DFT results

LDA predicts that SrAlGe (space group P-6m2) has a density of states N(E) averaged over approximately EF ± 0.2 eV of 0.402 states/eV per atom and a mean Fermi velocity ⟨vF⟩ of 5.963 10⁵ m/s.
HSE06@PBE gives a sheet of As2S3 (+2% uniaxial strain in its plane, at right angles to a shortest lattice vector) an ionisation energy of 6.25 eV.
PBE+D3(BJ) gives W2SeTe3 (space group P-3m1) (P-3m1 order with 20% unlike pairs) an energy difference ΔE with respect to the P3m1 arrangement having 20% dissimilar-atom pairs of 1.205 meV per atom, a GH of 42.69 GPa, a polycrystalline Young's modulus (Hill) of 100.2 GPa, a max. Γ phonon freq. (computed cell) of 274.9 cm^-1 and a νH of 0.174.
LAK predicts that HfTiVN3 (space group C2/c) (remark: doubtful: it includes the strain energy of another functional's geometry) has a formation energy from the elements of -1.63 eV/atom.
PBEsol predicts that ilmenite-type CaSnO3 (at a pressure of 3 GPa) (remark: doubtful) has an orientationally averaged effective hole mass (harmonic average) of 2.056 m0.
MACE-MPA-0 (machine-learned potential) predicts that SnSiO4 (space group Cc) has a formation energy from the elements of -2.21 eV/atom.
r²SCAN gives FePdCo2 (space group I4/mmm) ((001) biaxial strain, ε∥ = +2.4%, ε⊥ = 0) a density of states N(E) averaged over approximately EF ± 0.2 eV of 0.753 states/eV per atom, a mean Fermi velocity ⟨vF⟩ of 3.803 10⁵ m/s, a spin polarization around the Fermi energy of -66.19 %, a highest spin magnetic moment among all atomic sites of 3.096 μ_B, an energy relative to the unstrained structure of 15.67 meV per atom and an average in-plane stress (tensile positive) of 8.181 GPa.
In experiments on ZnS (P63mc), the shear modulus is 33.3 GPa (single crystal), the Young's modulus is 87.3 GPa (single crystal), the C11 is 131.2 GPa, the C12 is 60 GPa (single crystal, ultrasonic), the C13 is 50.9 GPa and the C33 is 140.8 GPa. SevenNet-0 (machine-learned potential) gives wurtzite ZnS a GH of 30.51 GPa, a polycrystalline Young's modulus (Hill) of 79.89 GPa, a second-order elastic constant C11 of 114.7 GPa, a second-order elastic constant C12 of 53.77 GPa, a second-order elastic constant C13 of 42.85 GPa and a second-order elastic constant C33 of 120.0 GPa.